Computed values

Task: estimate the DFT-PBEsol result for ScAlNa2Se4 (P2/m, no. 10).
Answer: mean electron effective mass 0.41 electron masses

Task: estimate the SCAN+rVV10 result for Ga4Ti2Ca (I4/mmm, no. 139).
Answer: formation energy -0.5 eV per atom

Q: What does vdW-DF-C09 give for the (10-11) surface of FeRh4Si2 (R-3m) (6.9 Å film) (remark: doubtful: it includes the strain energy of another functional's geometry)?
A: The surface energy is 2.5 J/m².

Task: estimate the HSE12s result for the D019 InNi3(0001) surface (4.2 Å film).
Answer: calculated band gap 0.0 eV
As measured, bulk InNi3 (P63/mmc) has a band gap of 0 eV (a metal, no gap).